Calculated properties

Formula, Space group, lab value, Method, Average volume per atom [Å³/atom]
Pt3SSe2Te3, P3m1, -, PBE+D3(BJ), 21.4
In₃NPSb, No. 156, -, PET-OMAD-S (machine-learned potential), 24.4
ordered TiSi₀.₅Ge₁.₅, No. 5, -, GGA-PBE, 15.6
α-Ga₂O₃, -, "Ga2O3 (C2/m): volume 10.44 Å³/atom (273 K, diffraction)", GGA-PBE, 10.1
La₃ZnO₄, No. 215, -, MACE-MPA-0 (machine-learned potential), 22.8
Tl₃SiF₇, No. 127, -, r²SCAN, 16.4
Sr₂TiSnO₆, No. 87, -, GGA-PBEsol, 12.5
zinc blende InP, No. 216, volume 25.27 Å³/atom (diffraction), GGA-PBE, 26.5
ordered In₀.₅Al₀.₂₅Ga₀.₂₅P₀.₅As₀.₅, No. 42, -, MS2, 24.1
TaTiB2, R-3m, -, SevenNet-l3i5 (machine-learned potential), 11.9
ordered Sn₀.₅Si₁.₅GeC, No. 6, -, GGA-PBE, 16.8
Zr₂Ti₂NbN₅, No. 71, -, GGA-PBEsol, 10.6